Pt2Au3 [R-3m] (+1% biaxial strain in the (0001) plane) was studied in optB86b-vdW, where its D(E) averaged from about 0.2 eV below to about 0.2 eV above EF equals 0.478 states/eV per atom.
TePI [P3m1, #156] (at the lattice parameters of TeAsI) was studied in vdW-DF3-opt1, where its computed minimum direct band gap equals 0.919 eV.
Y3Sc4N7 [R3m, #160] was studied in PET-OMat-S (machine-learned potential) (remark: without LO-TO splitting), where its maximum zone-center phonon frequency (no LO-TO splitting) equals 597 cm^-1.
Within WC, CdCs2H4 [I4/mmm, #139] is found to have a bulk modulus of 18 GPa.
Within r2SCAN, AuRhTa2 [P4/mmm, #123] is found to have a D(E) averaged from about 0.4 eV below to about 0.4 eV above EF of 0.596 states/eV per atom, a highest phonon frequency at q = 0 for the cell used in the calculation of 206.2 cm^-1 and a mixing enthalpy with respect to P4/mmm TaRh and P4/mmm TaAu of -14.83 meV per atom.
CdGe2O2Br2 [C2/m] was studied in rVV10, where its computed Eg equals 2.1 eV.
Within PBEsol, Y2S2Te [Immm, #71] is found to have a Debye temperature from elastic constants of 253.7 K.
Within HSE06, GaInCa6O2 [Fm-3m, #225] (at p = 2 GPa) is found to have a D(E) averaged from about 0.2 eV below to about 0.2 eV above EF of 0.582 states/eV per atom.
Ta2Si [I4/mcm, #140] ((001) biaxial strain, ε = -1.5%) was studied in PBEsol, where its D(E) averaged from about 0.2 eV below to about 0.2 eV above EF equals 0.528 states/eV per atom and its average of the two in-plane principal stresses (tension taken as positive) equals -5.402 GPa.
Within r2SCAN, ZrIrCuZn [I-4m2] (on the lattice of ZrIrPtZn) is found to have a ρλ figure of merit for basal-plane transport of 17.28 10⁻¹⁶ Ω m² and an out-of-plane (c-axis) ρλ product of 12.39 10⁻¹⁶ Ω m².
Within BEEF-vdW, Ge2Sn3S4Se6 [P3m1, #156] is found to have a cell volume per atom of 26 Å³/atom.
Within HISS, AgCuSr2 [P4/mmm, #123] is found to have a lowest q = 0 optical phonon frequency ν_opt (minus sign if imaginary) of 59.08 cm^-1.
Cs2CaCdBi2 [P-4m2] was studied in N12, where its GH equals 8.19 GPa, its isotropic Young's modulus in the Voigt–Reuss–Hill (VRH) scheme equals 20.41 GPa, its elastic stiffness constant C11 equals 33.32 GPa, its elastic stiffness constant C12 equals 6.87 GPa and its elastic stiffness constant C13 equals 7.74 GPa.
Within SCAN, Sr2Ba2P2O [I4/mmm, #139] (remark: doubtful: it includes the strain energy of another functional's geometry) is found to have a formation energy per atom of -1.8 eV per atom.
Within r²SCAN+rVV10, Cu3AsS4 [I-42m] is found to have a D(E) averaged from about 0.2 eV below to about 0.2 eV above EF of 0.073 states/eV per atom.
orthorhombic SrPbO3 [Pnma] was studied in PBEsol, where its formation energy per atom equals -1.8 eV per atom. Experiment gives it a formation enthalpy of -949.4 kJ/mol (powder, 298.15 K, isoperibol solution calorimetry in 6M HCl).
C54 Al2Ru (at p = 3 GPa) was studied in mBEEF, where its cell volume per atom equals 13 Å³/atom.
FeGaLa6O2 [Fm-3m, #225] was studied in SevenNet-l3i5 (machine-learned potential) (remark: not the ground state), where its GH equals 16.91 GPa, its isotropic Young's modulus in the Voigt–Reuss–Hill (VRH) scheme equals 46.20 GPa, its highest phonon frequency at q = 0 for the cell used in the calculation equals 302.5 cm^-1, its Poisson's ratio (Hill) equals 0.366, its aggregate compressional wave velocity VP equals 3.545 km s⁻¹ and its isotropic aggregate VS equals 1.627 km s⁻¹.
Within r2SCAN, In2SiS [R-3m] is found to have a cell volume per atom of 22 Å³/atom.
Pt3Ru2 [R-3m, #166] (+2.4% (0001) biaxial strain, out-of-plane dimension fixed) was studied in PBEsol, where its lowest q = 0 optical phonon frequency ν_opt (minus sign if imaginary) equals 51.75 cm^-1.
TiW2SiC4 [P3m1, #156] (+2% (0001) biaxial strain, out-of-plane dimension fixed) was studied in PET-MAD-S 1.6 (machine-learned potential), where its lowest q = 0 optical phonon frequency ν_opt (minus sign if imaginary) equals 74.51 cm^-1.
AlPt5P [P4/mmm, #123] was studied in r2SCAN, where its phonon contribution to the basal-plane electrical resistivity at room temperature equals 24.80 uOhm cm, its ρc (phonon-limited, 300 K) equals 15.73 uOhm cm, its electron-phonon coupling strength λ equals 0.151 and its electronic MFP λe (T = 300 K) equals 22.15 nm.
Within AM05, AlAuS2 [I4/mcm, #140] is found to have a computed Eg of 0.0 eV.
Bi2Te2O7 [C2/m, #12] (+2% uniaxial strain parallel to [100]) was studied in DSH, where its computed minimum direct band gap equals 5.053 eV.
MoTi3Si2 [P-3m1, #164] was studied in PET-OMat-S (machine-learned potential), where its bulk modulus equals 160 GPa.
YAP (AlYO3) was studied in r2SCAN (remark: without LO-TO splitting), where its maximum zone-center phonon frequency (no LO-TO splitting) equals 737 cm^-1.
Sr4AsP [Cmcm, #63] was studied in LDA, where its formation energy per atom equals -0.9 eV per atom.
Within PBEsol, Pt3Se2S6 [P1, #1] is found to have a computed Eg of 0.0 eV.
YTlSSe [P-6m2] (-3.6% uniaxial strain along [0001], other dimensions held) was studied in LC-ωPBE, where its computed Eg equals 5.9 eV.
In2GaZnAu4Ca2 [C222, #21] was studied in SOGGA, where its cell volume per atom equals 21 Å³/atom.
BaAuSn [P63/mmc] (+1.5% biaxial strain in the (11-20) plane) was studied in r2SCAN (remark: without LO-TO splitting), where its maximum zone-center phonon frequency (no LO-TO splitting) equals 150 cm^-1.
ZrAgRb2OF5 [I4mm, #107] (at the lattice parameters of Rb2NaZrOF5) was studied in PBEsol, where its computed Eg equals 2.6 eV.